1. Ba₂GeSi₃ (space group C2, monoclinic): DFT-PBEsol electronic density of states near the Fermi level (within about 0.4 eV) 0.331 states/eV per atom
2. BrCs₂I (space group P4/mmm, tetragonal): SevenNet-0 (machine-learned potential) bulk modulus B 6 GPa
3. C (space group Fd-3m), +3% biaxial strain in the (110) plane: PBEsol+D3(BJ) volume per atom 5.9 Å3/atom [experiment: unstrained C (Fd-3m): volume 5.67 Å³/atom (323 K, diffraction)]
4. In₄SSe₃ (space group P3m1, trigonal): PBE+D3(BJ) lowest ω_opt(Γ) (< 0 if imaginary) 17.79 cm^-1
5. rock-salt titanium(IV) carbide, ε_biax = +1.5% in the (001) plane: LAK lowest ω_opt(Γ) (< 0 if imaginary) 507.3 cm^-1
6. CHfN₃Zr₃ (space group Amm2, orthorhombic), uniaxial strain ε = -2.4% along [001]: DFT-r2SCAN volume per atom 12.0 Å3/atom
7. CoCs₂O₃Rb (space group P2₁3, cubic): PBE+U volume per atom 27.1 Å3/atom
8. AsBrCuGa (space group I2₁2₁2₁, orthorhombic), shear strain of +1.12% between the [100] and [010] directions: rSCAN calculated minimum vertical band gap 0.482 eV
9. NSTa₂ (space group Amm2, orthorhombic), under uniaxial strain of +2.4% in the [010] direction, other dimensions fixed: DFT-PBEsol electronic density of states near the Fermi level (within about 0.4 eV) 0.454 states/eV per atom, strain energy 7.254 meV/atom, uniaxial normal stress (compression negative) 7.082 GPa
10. tin niobate (space group R3, rhombohedral): RPBE (remark: doubtful: it includes the strain energy of another functional's geometry) E_f -2.21 eV/atom
11. Nb4VSi (space group P4/mcc): MACE-MPA-0 (machine-learned potential) (remark: without LO-TO splitting) highest optical phonon frequency at Γ 313 cm^-1
12. LaLiP₂Pb (space group Pmmm, orthorhombic), uniaxial strain ε = +1.5% along [100]: PET-MAD-S 1.6 (machine-learned potential) volume per atom 22.4 Å3/atom